{"formula": "AgTe3", "sg": "R3m, #160", "xc": "PBEsol", "DOS near EF (about ±0.2 eV) [states/eV per atom]": 0.572, "average band velocity magnitude at EF [10⁵ m/s]": 6.493}
{"formula": "NiPt", "sg": "P-6m2, #187", "xc": "r2SCAN", "DOS near EF (about ±0.2 eV) [states/eV per atom]": 1.142, "spin polarization P close to the Fermi level [%]": -70.64, "maximum local spin moment [Bohr magnetons]": 0.914, "experimental value": "Ni0.5Pt0.5 (alloy, Fm-3m): ordered moment = 0.28 μB (for Ni, magnetic diffuse neutron scattering)"}
{"formula": "Nb2V2GeSi", "sg": "P4mm, #99", "xc": "PBEsol", "DOS near EF (about ±0.2 eV) [states/eV per atom]": 0.517}
{"formula": "D022-TiGa3", "case": "+1.6% isotropic strain within the (100) plane", "xc": "PBEsol", "DOS near EF (about ±0.2 eV) [states/eV per atom]": 0.347, "average band velocity magnitude at EF [10⁵ m/s]": 5.680, "total energy per atom referenced to zero strain [meV atom⁻¹]": 4.150}